Computed values

[r2SCAN meta-GGA] tetragonal Ag₂HgI₄ [#111], Au-on-Hg substitution, site fraction 1/4: lattice parameter a = 6.467 Å, unit-cell parameter c = 6.326 Å, avg. dopant–NN distance (4 neighbors) = 2.772 Å, ΔV_atom/V_atom = -1.673 %
[DFT (PBEsol)] orthorhombic ordered Sc₀.₅Al₀.₅N [#26], Fe-on-Al substitution, site fraction 1/8: lattice parameter a = 3.427 Å, cell length b = 6.118 Å, unit-cell parameter c = 4.446 Å, avg. dopant–NN distance (4 neighbors) = 2.001 Å, ΔV_atom/V_atom = 0.294 %
[r2SCAN meta-GGA] rhombohedral ordered Cd₀.₂₅Hg₀.₇₅Se₀.₇₅Te₀.₂₅ [#160], S-on-Te substitution, site fraction 1/4: lattice parameter a = 8.805 Å, unit-cell parameter c = 10.80 Å, avg. dopant–NN distance (4 neighbors) = 2.574 Å, ΔV_atom/V_atom = -2.041 %
[r2SCAN meta-GGA] rhombohedral Ti₂Ni₂Zn₃ [#166]: lattice parameter a = 4.226 Å, unit-cell parameter c = 18.67 Å, crystal density = 7.058 g/cm3, mean distance to the closest neighbouring atom = 2.421 Å, minimum nearest-neighbour distance = 2.380 Å
[DFT (PBEsol)] hexagonal IrCo₆ [#187], Mn-on-Ir substitution, x_Mn = 16.7% (remark: doubtful): lattice parameter a = 2.523 Å, unit-cell parameter c = 27.91 Å, avg. dopant–NN distance (12 neighbors) = 2.522 Å, ΔV_atom/V_atom = -1.416 %
[r2SCAN meta-GGA] orthorhombic Y₇Pt₂Se₂ [#44]: lattice parameter a = 3.914 Å, cell length b = 15.27 Å, unit-cell parameter c = 9.427 Å, crystal density = 6.898 g/cm3, mean distance to the closest neighbouring atom = 2.922 Å, minimum nearest-neighbour distance = 2.861 Å
[r2SCAN meta-GGA] tetragonal Zr₂Si [#140], Nb-on-Zr substitution, site fraction 1/16: lattice parameter a = 6.594 Å, unit-cell parameter c = 5.290 Å, avg. dopant–NN distance (15 neighbors) = 3.180 Å, ΔV_atom/V_atom = -1.216 %
[r2SCAN meta-GGA] tetragonal ordered Ge₀.₂Si₀.₈ [#119], As-on-Si substitution (site 4 of 5), x_As = 6.25%: lattice parameter a = 3.887 Å, unit-cell parameter c = 27.42 Å, avg. dopant–NN distance (4 neighbors) = 2.461 Å, ΔV_atom/V_atom = 0.469 %
[r2SCAN meta-GGA] TaWMoP3 [P-6m2], Ag substituting for Mo, 1 in 6: lattice parameter a = 3.273 Å, unit-cell parameter c = 19.48 Å, avg. dopant–NN distance (6 neighbors) = 2.557 Å, ΔV_atom/V_atom = 1.354 %
[r2SCAN meta-GGA] tetragonal Mg₄Co [#87]: lattice parameter a = 7.674 Å, unit-cell parameter c = 3.117 Å
[HSE06 hybrid DFT] Pb4MgTe2SSe2 [I4mm]: lattice parameter a = 4.417 Å, unit-cell parameter c = 30.76 Å, crystal density = 7.183 g/cm3, mean distance to the closest neighbouring atom = 2.849 Å, average distance from S to the nearest atom = 2.802 Å, average distance from Te to the nearest atom = 2.996 Å
[r2SCAN meta-GGA] Rh3CuAl2 [P4/mmm], Sn substituting for Al, 1 in 8: lattice parameter a = 2.998 Å, unit-cell parameter c = 8.890 Å, avg. dopant–NN distance (14 neighbors) = 2.794 Å, ΔV_atom/V_atom = 2.259 %
[r2SCAN meta-GGA] Ba2As [Pnma], Ge substituting for As, 1 in 8: lattice parameter a = 8.223 Å, cell length b = 5.065 Å, unit-cell parameter c = 10.75 Å, avg. dopant–NN distance (9 neighbors) = 3.546 Å, ΔV_atom/V_atom = 0.878 %
[r2SCAN meta-GGA] monoclinic ordered Ga₀.₂₅Al₀.₇₅N [#9], B-on-Ga substitution, site fraction 1/4: lattice parameter a = 10.66 Å, cell length b = 6.154 Å, unit-cell parameter c = 5.327 Å, avg. dopant–NN distance (4 neighbors) = 1.694 Å, ΔV_atom/V_atom = -3.387 %
[r2SCAN meta-GGA] Fe5Si3 [P63/mcm], Rh substituting for Si, 16.7% Rh: lattice parameter a = 6.857 Å, unit-cell parameter c = 4.650 Å, avg. dopant–NN distance (11 neighbors) = 2.569 Å, ΔV_atom/V_atom = 5.097 %
[r2SCAN meta-GGA] rhombohedral La₆NbO₁₂ [#148]: lattice parameter a = 10.33 Å, unit-cell parameter c = 9.920 Å, crystal density = 6.076 g/cm3, mean distance to the closest neighbouring atom = 2.224 Å, minimum nearest-neighbour distance = 2.023 Å
[r2SCAN meta-GGA] Pt3Si [Pnma], As substituting for Si, 1 in 8: lattice parameter a = 5.684 Å, cell length b = 7.580 Å, unit-cell parameter c = 5.567 Å, avg. dopant–NN distance (6 neighbors) = 2.500 Å, ΔV_atom/V_atom = 1.026 %
[r2SCAN meta-GGA] monoclinic Cs₂MnCl₄ [#12], Bi-on-Mn substitution, site fraction 1/4: lattice parameter a = 7.289 Å, cell length b = 7.697 Å, unit-cell parameter c = 9.208 Å, avg. dopant–NN distance (6 neighbors) = 2.840 Å, ΔV_atom/V_atom = 6.472 %
[DFT (PBEsol)] monoclinic Ce₂AuP₂O [#12]: lattice parameter a = 14.86 Å, cell length b = 4.128 Å, unit-cell parameter c = 9.685 Å, crystal density = 8.127 g/cm3, mean distance to the closest neighbouring atom = 2.324 Å, conventional unit cell angle β = 130.2 deg; vs measured: a = 15.152, b = 4.246, c = 9.992 Å (293 K, X-ray diffraction, on the paper's own axes)
[r2SCAN meta-GGA] trigonal ordered Ba₀.₅Sr₀.₅SO₄ [#164], N-on-O substitution (1-fold site), site fraction 1/24: lattice parameter a = 5.415 Å, unit-cell parameter c = 8.049 Å, mean dopant–nearest-neighbour distance = 1.554 Å, ΔV_atom/V_atom = 0.369 %
[r2SCAN meta-GGA] tetragonal Ti₂CoAl₂ [#107]: lattice parameter a = 2.799 Å, unit-cell parameter c = 18.45 Å
[r2SCAN meta-GGA] monoclinic SrRuP₂O₈ [#12], Ge-on-P substitution, site fraction 1/6: lattice parameter a = 7.994 Å, cell length b = 5.268 Å, unit-cell parameter c = 7.421 Å, avg. dopant–NN distance (4 neighbors) = 1.751 Å, ΔV_atom/V_atom = 1.344 %
[r2SCAN meta-GGA] orthorhombic ordered Cd₀.₃₇₅Zn₀.₆₂₅Te [#25]: lattice parameter a = 4.427 Å, cell length b = 8.869 Å, unit-cell parameter c = 12.62 Å
[r2SCAN meta-GGA] trigonal Nb₃WSi₂C₆ [#156], Hf-on-Nb substitution (site 1 of 3), site fraction 1/9: lattice parameter a = 3.247 Å, unit-cell parameter c = 16.82 Å, avg. dopant–NN distance (4 neighbors) = 2.145 Å, ΔV_atom/V_atom = 0.673 %